Compound, Symmetry, System, Functional, Theoretical band gap [eV], lab value
Cd3SnSeTe3, P4/mmm, -, SCAN, 0.00, -
cubic Ag₃Pd, Pm3̄m, on the lattice of Ag3Cu, rev-vdW-DF2, 0.00, -
hexagonal MoAs, P6̄m2, -3% uniaxial strain along [0001], HSEsol+SOC, 0.00, -
tetragonal CoAl₅, I4/mcm, -, DFT-PBEsol, 0.00, -
half-Heusler LiZnAs, -, -, DD-r2SCANH, 1.61, band gap 1.51 eV
monoclinic ScNbO₄, C2/m, -, DFT-HSE06, 4.90, "ScNbO4 (P2/c): optical gap 4.8 eV (from a fit with excitons, not a Tauc plot, at room temperature, by diffuse reflectance, on a powder)"
monoclinic AlGa₃N₃Sb, Cm, -, BEEF-vdW, 0.00, -
Mg7S2Se3Te2, R3m, "+2% biaxial strain in the (0001) plane, other dimensions held", DFT-HSE06, 2.25, -